| Formula | Symmetry | Case | observed | Functional | Volume per atom [Å³/atom] |
|---|---|---|---|---|---|
| hexagonal Zn3CdTe4 | P63mc | - | - | Stillinger-Weber (force field) | 30 |
| tetragonal Cd8SnSiGe2 | I4/mmm | - | - | DFT (LDA) | 22 |
| ZnO | F-43m | - | ZnO (P63mc): volume = 11.90 Å³/atom (293 K, diffraction) | DFT-r2SCAN | 12 |
| Sr2HfSnO6 | I4/m | - | - | DFT-PBE | 14 |
| monoclinic Ge2SiN4 | P21/m | ε_[001] = +3%, uniaxial | - | PET-MAD-S 1.6 (machine-learned potential) | 12 |
| h-BN | P63/mmc | +1.5% biaxial strain in the (0001) plane | unstrained BN (P63/mmc): volume = 9.04 Å³/atom (diffraction) | DFT (LDA) | 9 |
| NiPt | R-3m | +1.2% uniaxial strain along [0001] | - | DFT-PBEsol | 13 |
| wurtzite boron monoarsenide | P63mc | - | BAs (F-43m): volume = 13.63 Å³/atom (diffraction) | GFN1-xTB (tight binding) | 13 |
| orthorhombic GePbCSn | Pmm2 | - | - | DFT-PBE | 24 |
| orthorhombic nickel(II) chromate (NiCrO4) | Cmcm | +1.6% isotropic strain within the (001) plane | unstrained NiCrO4 (Cmcm): volume = 11.57 Å³/atom (diffraction) | MACE-MPA-0 (machine-learned potential) | 12 |
| monoclinic PtNi3Si4 | Pm | at 7.5 GPa | - | DFT-PBE | 13 |
| hexagonal Ta2AsP | P-6m2 | P-6m2 ordering, 25% unlike pairs | - | DFT-PBE | 17 |